Cu3CdAl8 (Cmmm)
functional: DFT-PBEsol
D(E) averaged from about 0.4 eV below to about 0.4 eV above E_F: 0.273 states/eV per atom

ordered Hf0.75Zr0.25Al3 (Amm2)
functional: DFT-PBE
heat of formation: -0.42 eV atom⁻¹

TiSnSSe3 (Pm), free-standing 2D crystal, 3L
functional: DFT (LDA)
remark: doubtful
workfunction: 6.12 eV

half-Heusler NiMnSb (F-43m), (110)-oriented surface, slab thickness = 4.1 Å
functional: DFT-PBEsol
net spin moment: 1.34 μB per atom

B1 PbTe, (110)-oriented surface, slab thickness = 9.3 Å
functional: revPBE
computed E_g: 0.99 eV
measured: bulk PbTe (rock salt, Fm-3m): band gap = 0.32 eV (300 K, earlier experiment)

AgO (I41/a), neutral vacancy on the silver sublattice (VAg) (2-fold site), Ag-rich case, periodic cell with 32 atoms
functional: DFT-PBE
remark: doubtful: it includes the strain energy of another functional's geometry
E_f: 0.85 eV

Li4BaN2 (I41/amd)
functional: DFT-PBEsol
electron effective mass: 0.29 m_0

AlIn2Ga3As6 (Cm)
functional: DFT (LDA)
remark: doubtful: it includes the strain energy of another functional's geometry
ΔH_mix relative to InGaAs2 (R3m) and AlGaAs2 (R3m): -2.037 meV atom⁻¹

beta-Sn, (110)-oriented surface, slab thickness = 10.5 Å
functional: DFT-PBE
mean nearest-neighbour (NN) spacing: 3.001 Å
slab thickness d between the centres of the outermost atoms: 8.175 Å
shortest interatomic distance: 2.979 Å

ordered SnTe0.25S0.75 (Pm-3m)
functional: LDA (VWN)
computed E_g: 0.00 eV

Sc5GaN6 (P-3m1), neutral vacancy on the scandium sublattice (VSc) (site 3 of 3), periodic cell with 48 atoms
functional: DFT-r2SCAN
mean outward displacement of first-shell atoms from the defect site: 0.119 Å
maximum host-atom displacement: 0.120 Å

Mg2Pb (Fm-3m), (111)-oriented surface, slab thickness = 12.0 Å
functional: MACE-MPA-0 (machine-learned potential)
specific surface energy: 0.42 J/m2

InGaSSe (P3m1), free-standing 2D crystal, 4L
functional: PET-OMat-S+D3(BJ) (machine-learned potential)
cleavage energy E_cl: 0.29 J/m2

Na2Se (I4/mmm)
functional: DFT (LDA)
atomic volume: 24.6 Å^3/atom
measured: Na2Se (Fm-3m): volume = 26.31 Å³/atom (diffraction)

Si (Ia-3)
functional: DFT (LDA)
computed gap between the highest occupied and lowest unoccupied levels: 0.000 eV

Li3Cl2I (I4/mmm)
functional: GW (G0W0 from PBE)
computed E_g: 6.65 eV